First-principles data

Formula; Space group; Theory; Remark; Result; measured
magnesium scandium selenide (MgSc2Se4); P2_1/c; hybrid DFT (HSE06); -; calculated band gap 1.6 eV; MgSc2Se4 (Fd-3m): band gap = 2.3 eV (powder, optical absorption)
CrB-type ZrAl; -; DFT (r2SCAN); -; mean energy of a set of vacancies 2.48 eV; -
zinc chromate(VI) (ZnCrO4); I-4; DFT (r2SCAN); -; bulk modulus 6 GPa; -
sodalite-type C4A3(110); -; r2SCAN+rVV10; a learned potential puts a cut that couldn't be used 1.15 J/m² lower; "semilocal electron affinity 2.47 eV; semilocal ionisation energy 6.90 eV"; -